O3TiY (P3m1), P = 10 GPa by PET-OMat-S (machine-learned potential) -> V/N 11.3 Å³/atom; vs experiment: O3TiY (Pnma) at ambient pressure: volume 11.47 Å³/atom (127 K, diffraction)
Hf5CN4 (R-3m), -1% uniaxial strain along [0001] by SevenNet-l3i5 (machine-learned potential) -> V/N 11.8 Å³/atom
AlInSb2 (R3m) by PBE -> V/N 33.2 Å³/atom
Sr3HfVO7 (I4mm) by CHGNet 0.3.0 (machine-learned potential) -> V/N 14.1 Å³/atom
zinc-blende gallium arsenide (F-43m), +1.6% strain applied along the [110] axis by SevenNet-0 (machine-learned potential) -> V/N 23.9 Å³/atom; vs experiment: unstrained GaAs (F-43m): volume 22.59 Å³/atom (diffraction)
L21-AlNi2Ti by PBEsol -> V/N 12.4 Å³/atom
O8P2Te (Pnnm), (001) in-plane biaxial strain of +1.5% by PBE -> V/N 13.2 Å³/atom
B2CdHfO6 (R-3), P = 1.5 GPa by PBEsol -> V/N 10.7 Å³/atom